crystal; space group; case; method; remark; result; measured
PbMoSe4; I41/a; -; DFT-r2SCAN; without LO-TO splitting; highest phonon wavenumber at q = 0 (without LO–TO splitting) 333 cm-1; -
Se2 Te1 Zn3; Imm2; -3% biaxial strain in the (001) plane; Stillinger-Weber (force field); -; atomic volume 24.1 Å³ per atom; -
tetracobalt nitride; Pm-3m; -1.5% biaxial strain in the (111) plane; r²SCAN+SOC; -; "electronic density of states near the Fermi level (within about 0.2 eV) 0.841 states/eV per atom; maximum site-projected spin moment 2.080 μ_B; largest single-atom μ_orb (magnitude) 0.077 μ_B"; Co4N (Pm-3m): ordered moment 1.75 μB (film, for Co, 17 K, polarised neutron reflectivity at 0.5 T)
Au1 Ge2 La1; R-3m; -; DFT-PBEsol; -; incompressibility 92 GPa; -
Fe1 Ge1 Ru1 Ti1; F-43m; -; WC; -; lowest zone-center optical phonon frequency (negative if imaginary) 222.7 cm-1; -
magnesium chromate(VI); P2_1/c; -; DFT-PBEsol; -; average electron effective mass 4.08 m0; -
As2 Nb1 Si2 Ta1; P4mm; -; PET-OMat-S (machine-learned potential); -; "Hill shear modulus 102.0 GPa; VRH Young's modulus 251.8 GPa; stiffness matrix element C11 265.4 GPa; stiffness matrix element C12 110.8 GPa; stiffness matrix element C13 89.61 GPa; stiffness matrix element C33 313.6 GPa"; -
BaLa2O3; P-3m1; -; DFT-PBEsol; -; atomic volume 17.6 Å³ per atom; -
Al2 Mo3 V6 Zn1; Immm; -; DFT-r2SCAN; -; atomic volume 14.1 Å³ per atom; -
As4 B3 Sb1; P-4m2; -; DFT-r2SCAN; -; electronic density of states near the Fermi level (within about 0.2 eV) 0.205 states/eV per atom; -
Cs1 H8 Pd2 Rb3; P-4; -; DFT-PBEsol; -; enthalpy of formation -0.31 eV/atom; -
cadmium(II) selenide; R3m; on the lattice of CdS; r²SCAN+D4; -; calculated VBM–CBM gap 1.36 eV; unstrained CdSe (hexagonal (α)): band gap 1.7 eV (direct)
dizinc stannate; I-42m; -; DFT (LDA); -; atomic volume 13.6 Å³ per atom; -
Cd1 Cs2 S1 Se1; Ima2; -; LC-ωPBE+SOC; -; "highest Γ-point phonon frequency of the simulation cell 265.3 cm-1; alloy formation enthalpy from the Ibam parent compounds Cs2CdS2 and Cs2CdSe2 3.230 meV atom⁻¹"; -
Cd1 Te4 Zn3; Amm2; -; DFT-HSE06; -; calculated smallest valence-to-conduction band gap at the same k-point 1.931 eV; -
Ag3 Zn1; Pm-3m; -; MS2; -; enthalpy of formation -0.03 eV/atom; -
Pt2Si3; P63/mmc; -; AM05; -; electronic density of states near the Fermi level (within about 0.2 eV) 0.282 states/eV per atom; -
Fe1 La2 Mg1 S6; R-3; -; DFT-HSE06; -; calculated VBM–CBM gap 0.00 eV; -
B6 Hf2 Ti1; P6/mmm; -; r²SCAN+D3(BJ)-ATM; -; enthalpy of formation -1.09 eV/atom; -
H6 Ni1 Pt1; R-3; -; DFT-PBEsol; -; lowest zone-center optical phonon frequency (negative if imaginary) 114.7 cm-1; -
Ag1 Cu1 Hf4; P4/mmm; -; DFT-r2SCAN; -; lowest zone-center optical phonon frequency (negative if imaginary) 54.70 cm-1; -
Cu4 Mg1 Nb1; F-43m; -; DFT-PBEsol; -; enthalpy of formation 0.07 eV/atom; -
In1 Sb1 Se1 Te2; C2/m; -; r²SCAN+D3(BJ); without LO-TO splitting; highest phonon wavenumber at q = 0 (without LO–TO splitting) 185 cm-1; -
rhombohedral dibismuth tritelluride; R-3m; -; PET-OMat-S+D3(BJ) (machine-learned potential); -; atomic volume 33.8 Å³ per atom; volume 33.95 Å³/atom (diffraction)